Computed values

At the OFR2 level, bismuth nickelate (BiNiO3) (#74) shows a calculated band gap of 0.0 eV. In the lab, BiNiO3 (triclinic distorted perovskite, P-1) shows a band gap of 1.1 eV (powder, soft X-ray emission and absorption).
According to DFT (r2SCAN), α-Sr2VO4 (#139) has a calculated band gap of 0.0 eV. In the lab, Sr2VO4 (I4/mmm) shows a band gap of 0.2 eV (film, optical conductivity).
According to DFT (PBEsol), Ca4Bi2O (I4/mmm) (+1.2% shear strain between [001] and [100]) has a calculated band gap of 0.7 eV.
At the DFT (r2SCAN) level, Ca3SiO5 (I4/mcm) shows a calculated band gap of 4.7 eV.
According to TASK, Ba2FeF6 (I4/mmm) has a calculated band gap of 1.0 eV.
At the DFT (PBEsol) level, NiNb (#221) shows a calculated band gap of 0.0 eV.
At the hybrid DFT (HSE06) level, Ca2AgAuAs2 (#38) shows a calculated band gap of 0.0 eV.
According to hybrid DFT (HSE06), InMoIr2 (#123) has a calculated band gap of 0.0 eV.
At the hybrid DFT (HSE06) level, wurtzite AlN (P63mc) shows a calculated band gap of 5.6 eV. Experiment gives it a band gap of 6.0 eV (wurtzite, 300 K).
At the DFT (PBEsol) level, TaNb4Ru5 (#10) (+0.8% uniaxial strain along [001]) shows a calculated band gap of 0.0 eV.
At the MS1 level, Pd4Si (#129) (+2.4% shear strain between [100] and [001]) shows a calculated band gap of 0.0 eV.
At the hybrid DFT (HSE06) level, Rb2Ga2As2O (#12) shows a calculated band gap of 1.8 eV.
At the hybrid DFT (HSE06) level, Cr3SnN (#221) shows a calculated band gap of 0.0 eV.
According to r²SCAN+D3(BJ), C20H8S2 (P21/c) (at 3 GPa) has a calculated band gap of 2.0 eV.
According to DD-RSH-CAM, C2H6N10O2 (#2) has a calculated band gap of 6.3 eV.
According to PBEsol+SOC, Cs3FeSe4 (I4/mmm) (remark: not the ground state) has a calculated band gap of 0.0 eV.